| compound | space group | functional | remark | result | experiment |
|---|---|---|---|---|---|
| Hg3Te2 (11-22) surface | No. 164 | r2SCAN | perhaps lowered by a distortion | surface formation energy 0.13 J/m² | - |
| ThAu | No. 63 | r2SCAN | - | density 13.67 g/cm3 | - |
| GaRhF6 | No. 148 | HSE06 | - | computed Eg (direct) 3.96 eV; density 4.91 g/cm3 | - |
| WS2: monolayer WS2 with 1 Au, 1 P and 1 W added, and 2 S removed, structure d979cd | - | Our DFT code (PBEsol) | - | energy relative to the starting structure -2.78 eV | - |
| ZnCrO4 (zinc chromate) | No. 63 | HSE06 | - | computed Eg (direct) 3.34 eV | - |
| monoclinic Cu2GeS3 | Cc | HSE06+D3 | - | ΔHf -0.42 eV atom⁻¹ | formation enthalpy = -214 kJ/mol (by electromotive force measurements) |
| GaAs incorporating 45% AlAs and 10^18.6 zinc atoms per cm³, grown at 520 °C with anion share 0.5 under a hydrogen pressure of 10^−3 bar and subsequently heat-treated at 350 °C | - | VASP (PBEsol) | - | base-10 logarithm of the hole concentration per cm³ 18.42; acceptor ionization energy EA 0.0422 eV; chemical potential excess over saturation -0.376 eV | - |
| Si: silicon with 1 C, 1 N and 2 H added, and 1 Si removed, in charge state −1, structure 1213b7 | - | Our DFT code (PBEsol) | - | energy relative to the starting structure -0.14 eV | - |